Calculations on trigonal AgSe2Y (P3m1) with r2SCANh yield a calculated lowest direct band-gap energy E_dir of 2.780 eV.

With HSE06, we obtain for orthorhombic Al3AsInPSb2 (Amm2) a calculated lowest direct band-gap energy E_dir of 1.139 eV and a directional harmonic mean hole mass ⟨1/m_h*⟩⁻¹ of 0.213 m₀.

Experimentally, SiO2 (P42/mnm) has an optical gap of 8.75 eV (single crystal, 290 K, optical absorption threshold). Calculations on orthorhombic silica (Pna2_1) with HSE06 yield a calculated lowest direct band-gap energy E_dir of 7.625 eV.

Calculations on Sc2AlN3 (Immm) (+3.6% uniaxial strain along [010]) with DD-RSH-CAM yield a calculated lowest direct band-gap energy E_dir of 3.197 eV.